First-principles data

| Compound | Symmetry | Case | Method | Result | experiment |
|---|---|---|---|---|---|
| InGeSe | R-3m, #166 | - | r²SCAN+rVV10 | density 5.41 g/cm³; energy above competing phases 6 meV/atom; cohesive energy 3.57 eV/atom | - |
| GaP | - | - | Boltzmann equation in the hybrid HSE06 | share of the lattice thermal conductivity that is tunnelling between modes at 300 K by the Boltzmann equation in HSE06 0.00 %; ratio of the best direction's lattice thermal conductivity to the worst's at 300 K by the Boltzmann equation in HSE06 1.00; lattice thermal conductivity in its worst direction at 300 K by the Boltzmann equation in HSE06 106.38 W/(m K); mean width of the phonons, as a share of their frequency, at 300 K by the Boltzmann equation in HSE06 0.60 %; mean lattice thermal conductivity in HSE06 at 300 K 106.0 W/(m K) | thermal conductivity 77 W/(m K) (300 K, handbook value) |
| ZnTaNbO6 | Pbcn | - | DFT-HSE06 | formation energy -2.56 eV per atom | - |
| GaAl3As4 | P-43m, #215 | - | r²SCAN+rVV10 | volume 22.7 Å³ per atom | - |
| Si3B11 | Cm, #8 | - | DFT-r2SCAN | bulk modulus 175 GPa | - |
| YMg3Si4 | Amm2, #38 | - | DFT-r2SCAN | ratio of the second-greatest to the greatest of the three principal plasma energies 0.85; share of sunlight that a flat surface absorbs 44 %; transmittance of daylight through a film 10 nm thick 22 %; plasmonic quality −ε1/ε2 at 300 nm 0.47; reflectance at 300 nm 58 %; contrast of the reflectance between polarisations at 300 nm 12 points | - |
| Cu2HgSiTe4 | I-42m, #121 | - | HSE06+D3 | volume 26.7 Å³ per atom | - |
| BaHg5 | P6/mmm, #191 | - | DFT-r2SCAN | net magnetic moment 0.00 μB per atom | - |
| (0001) Mn6TeO12 surface | R-3, #148 | - | DFT-r2SCAN | surface energy 0.37 J/m² | - |
| Li2Si2O5 | Imm2, #44 | - | DFT-r2SCAN | shear modulus 39 GPa; Young's modulus 99 GPa | Li2Si2O5 (amorphous): shear modulus 30 GPa, Young's modulus 81.1 GPa |
| V2MoC3 | P6_3/mmc, #194 | spin-orbit: if heavy | DFT-r2SCAN | phonon-limited resistivity at 300 K along the best direction in r2SCAN, with any correction for spin-orbit coupling 21.63 μΩ cm; ratio of the highest to the lowest resistivity by direction in r2SCAN, with any correction for spin-orbit coupling 1.05; phonon-limited resistivity at 77 K by Ziman's formula in r2SCAN, with any correction for spin-orbit coupling 0.92 μΩ cm; rise of the phonon-limited resistivity with temperature at 300 K 0.497 % per K; Drude lifetime of the electrons at 300 K in r2SCAN, with any correction for spin-orbit coupling 18.7 fs; plasma energy in r2SCAN, with any correction for spin-orbit coupling 3.45 eV | - |
| B2 HfRu | - | spin-orbit: if heavy | Ziman's formula (on r²SCAN's electron-phonon coupling, with PBEsol's spin-orbit correction) | rise of the phonon-limited resistivity with temperature at 300 K in r2SCAN, with any correction for spin-orbit coupling 0.368 % per K | - |
| YCo3O6 | C2/m, #12 | - | DFT-HSE06 | calculated band gap 4.17 eV | - |
| HfSbTe | P4/nmm | - | DFT-r2SCAN | formation energy -0.52 eV per atom | - |
| changchengite (BiIrS) | - | - | DFT-r2SCAN | net magnetic moment 0.00 μB per atom | - |
| BeGaBO4 | R3 | temperature: 300 | DFT-r2SCAN | lattice thermal conductivity in its best direction at 300 K by the Boltzmann equation in r2SCAN 27.92 W/(m K); mean lattice thermal conductivity with one isotope of each element at 300 K by the Boltzmann equation in r2SCAN 21.79 W/(m K); share of the heat-carrying phonons' scattering that is by four-phonon collisions at 300 K by the Boltzmann equation in r2SCAN 3.0 %; free path beyond which half of the heat is carried at 300 K by the Boltzmann equation in r2SCAN 204.8 nm; lattice thermal conductivity along a at 300 K by the Boltzmann equation in r2SCAN 18.33 W/(m K); lattice thermal conductivity along b at 300 K by the Boltzmann equation in r2SCAN 18.33 W/(m K) | - |
| LiIn4P3TeS | R3m | temperature: 300 | Boltzmann equation in PET-MAD, on a structure that the potential relaxed and DFT didn't | share of the lattice thermal conductivity that is tunnelling between modes at 300 K by the Boltzmann equation in a learned potential 0.50 %; share of the heat-carrying phonons' scattering that is by four-phonon collisions at 300 K by the Boltzmann equation in a learned potential 15.5 %; free path beyond which half of the heat is carried at 300 K by the Boltzmann equation in a learned potential 114.4 nm; lattice thermal conductivity along a at 300 K by the Boltzmann equation in a learned potential 19.65 W/(m K); lattice thermal conductivity along b at 300 K by the Boltzmann equation in a learned potential 19.65 W/(m K); lattice thermal conductivity along c at 300 K by the Boltzmann equation in a learned potential 1.68 W/(m K) | - |
| CsCuO | Cmcm | temperature: 300 | r²SCAN+U | lattice thermal conductivity in its best direction at 300 K by the Boltzmann equation in r2SCAN+U 2.21 W/(m K); mean lattice thermal conductivity with one isotope of each element at 300 K by the Boltzmann equation in r2SCAN+U 1.39 W/(m K); share of the heat-carrying phonons' scattering that is by four-phonon collisions at 300 K by the Boltzmann equation in r2SCAN+U 18.4 %; free path beyond which half of the heat is carried at 300 K by the Boltzmann equation in r2SCAN+U 6.5 nm; lattice thermal conductivity along a at 300 K by the Boltzmann equation in r2SCAN+U 1.14 W/(m K); lattice thermal conductivity along b at 300 K by the Boltzmann equation in r2SCAN+U 0.79 W/(m K) | - |
| SnS | P4/nmm, #129 | - | optB86b-vdW | formation energy -0.40 eV per atom | SnS (Pnma): formation enthalpy -100 kJ/mol |
| HfTiO4 | P2_1/c, #14 | - | DFT-r2SCAN | static dielectric constant 29.6 | HfTiO4 (alloy, Pbcn): static permittivity 33 (293 K, dielectric measurement at 1 kHz) |
| FeAl(BO3)2 | R-3, #148 | start: r²SCAN | G₀W₀@r²SCAN | band gap by G0W0 from r2SCAN 4.07 eV; least direct gap within one spin by G0W0 from r2SCAN 4.07 eV; splitting of the conduction edge between the spins by G0W0 from r2SCAN 0.00 eV; splitting of the valence edge between the spins by G0W0 from r2SCAN 0.00 eV | - |
| (1 1 1) Pd2CuSn surface | P4/mmm, #123 | - | DFT-r2SCAN | work function 4.64 eV | - |
| Ti2VWC4 | P2/m, #10 | - | isotropic Eliashberg theory in r²SCAN | superconducting temperature by isotropic Eliashberg theory 7.5 K | - |
| MgTe | F-43m, #216 | - | HSE06+D3 | volume 32.1 Å³ per atom | MgTe (P63mc): volume 33.00 Å³/atom (diffraction) |